Simulation summary

| Formula | Space group | Case | Method | Mean atomic volume [Å³/atom] | expt. |
|---|---|---|---|---|---|
| Ni₂Co₅Fe₇ | #10 | uniaxial strain ε = -1% along [001] | EAM (force field) | 11.4 | - |
| BC8 Ge | - | at 2.5 GPa | MACE-MPA-0 (machine-learned potential) | 21.0 | Ge (Fd-3m) at ambient pressure: volume 22.63 Å³/atom (diffraction) |
| NbAs | #109 | - | PET-MAD-S 1.6+D3(BJ) (machine-learned potential) | 17.2 | volume 17.39 Å³/atom (diffraction) |
| WMoO6 | P21 | - | SevenNet-l3i5 (machine-learned potential) | 14.5 | - |